Benchmark for C6H13N15O5 (P-1)

### Volume
| source | value | notes |
|---|---|---|
| r2SCAN+rVV10 | 8.8 Å³/atom | calculated |
| measured | 9.20 Å³/atom | 140 K, diffraction |